We ran GGA-PBEsol on cubic hafnium oxide (Fm-3m) and found that its transverse speed of sound in a polycrystal is 3.305 km/s and its elastic Debye temperature is 501.6 K. Experiment gives HfO2 (P21/c) a Debye temperature of 484 K (polycrystal, from elastic constants, from sonic-resonance elastic moduli).
We ran MEAM (force field) on hcp lithium (P63/mmc) and found that its energy relative to the fcc structure is 0.44 meV/atom.
When AgCuAu (I4mm) (under 16 GPa pressure) is calculated with PBEsol+D3(BJ), the calculated band gap is 0.00 eV.
We ran LDA on PtPd3Ni2Si3 (Amm2) (ε = +3% along [100], all other strain components zero) and found that its calculated band gap is 0.00 eV.
We ran PET-OMAD-S (machine-learned potential) on WO3 (Pm-3m) (-1.5% uniaxial strain along [110]) and found that its energy relative to the unstrained cell is 2.138 meV/atom and its uniaxial stress, positive in tension is -3.205 GPa.
We ran GGA-PBEsol on Lu2Sc2Si3 (P-6m2) and found that its density of states within about 0.2 eV of the Fermi level is 0.760 states/eV per atom.
We ran GGA-PBEsol on strontium nitride bromide (R-3m) and found that its density is 4.680 g/cm³, its mean distance to the nearest neighbour is 2.764 Å, its lattice constant a is 3.893 Å, its lattice constant c is 21.83 Å and its mean distance from the Sr site to its 3 nearest neighbours is 2.612 Å. Measurements on it find a = 3.932, c = 21.838 Å (diffraction).
We ran rev-vdW-DF2 on an ultrathin sheet of titanium disulfide (lattice fixed to that of SnS2) and found that its electron effective mass is 0.29 m_e.
When ordered Cd0.5Zn0.5Se (P-4m2) is calculated with HSE06, the calculated smallest direct gap is 1.378 eV. In experiments on Cd0.5Zn0.5Se (alloy, F-43m), the band gap is 2.1 eV (experimental value quoted from Adachi's 2009 compilation).
When Ba4ZrSn3O12 (Im-3m) is calculated with SevenNet-0 (machine-learned potential), the shear modulus (Hill average) is 83.62 GPa, the Young's modulus (Hill average) is 209.7 GPa, the elastic constant C11 is 255.9 GPa, the elastic constant C12 is 85.29 GPa, the elastic constant C44 is 82.50 GPa and the Poisson's ratio (Hill average) is 0.254.
When BiSb3Te6 (R3m) (-1% [1-100] uniaxial strain) is calculated with PBE+D3(BJ), the lattice constant a is 4.271 Å, the lattice constant c is 60.18 Å, the density is 6.978 g/cm³, the mean distance to the nearest neighbour is 3.041 Å, the shortest distance from Bi to its first shell of neighbours is 3.052 Å and the longest distance from Bi to its first shell of neighbours is 3.229 Å.
When hcp Zn (P63/mmc) is calculated with PET-OMat-S (machine-learned potential) (remark: doubtful: it relaxed to a cell whose proportions differ from the given one's by over 8%), the volume is 15.1 Å³/atom. Experiment gives Zn (P63/mmc) a volume of 15.21 Å³/atom (diffraction).
We ran GGA-PBE on Sc2YAlN4 (Cm) (remark: without LO-TO splitting) and found that its highest zone-center phonon is 629 cm-1.
We ran GGA-PBE on gallium(III) sulfide (R-3) (remark: without LO-TO splitting) and found that its highest zone-center phonon is 326 cm-1. Experimentally, Ga2S3 (Cc) has a highest zone-centre phonon of 407 cm⁻¹ (powder, Raman scattering).
We ran PBE+D3(BJ) on ordered W0.25Mo0.75S2 (Imm2) (-0.75% [100] uniaxial strain) (remark: doubtful) and found that its electron effective mass is 0.57 m_e.
We ran GGA-PBE on Ta4VC5 (R-3m) (biaxially strained by +1% in the (0001) plane) and found that its lattice constant a is 3.168 Å, its lattice constant c is 37.81 Å, its density is 12.65 g/cm³, its mean distance to the nearest neighbour is 2.210 Å, its shortest distance from V to its first shell of neighbours is 2.164 Å and its longest distance from V to its first shell of neighbours is 2.164 Å.
When ordered Sn0.5Ge0.5 (Pmma) is calculated with r²SCAN, the density of states within about 0.4 eV of the Fermi level is 0.088 states/eV per atom.
We ran PET-OMat-S (machine-learned potential) on ordered AlP0.25As0.75 (Amm2) and found that its formation energy is -0.51 eV/atom.
When ordered In0.5Ga0.5S (P-3m1) is calculated with PBE+D3(BJ), the elastic constant C13 is 11.39 GPa, the elastic constant C33 is 38.36 GPa, the elastic constant C44 is 9.82 GPa and the Poisson's ratio (Hill average) is 0.256.
When In2GaAl3P2N4 (P1) (biaxially strained by +3.6% in the (001) plane) is calculated with GGA-PBE, the longest distance from Ga to its first shell of neighbours is 2.322 Å and the strain normal to the (001) plane is -2.232 %.
When Au2In3 (C2/m) is calculated with GGA-PBEsol, the density is 10.71 g/cm³, the mean distance to the nearest neighbour is 2.795 Å, the lattice constant a is 6.516 Å, the lattice constant b is 3.721 Å, the lattice constant c is 9.694 Å and the β of the conventional cell is 103.0 °.
We ran r²SCAN+D4 on rock-salt sodium bromide (biaxially strained by +4.5% in the (001) plane) (remark: doubtful; without LO-TO splitting) and found that its highest zone-center phonon is 169 cm-1. In the lab, NaBr (Fm-3m) shows a highest zone-centre phonon of 135 cm⁻¹ (film, far-infrared transmission).
When As3Ga3N4Sb2 (P3m1) is calculated with LDA (remark: doubtful: it includes the strain energy of another functional's geometry), the formation energy is 0.01 eV/atom.
When AgPd6AuSn4 (C2/m) is calculated with PET-OMAD-S (machine-learned potential), the formation energy is -0.45 eV/atom.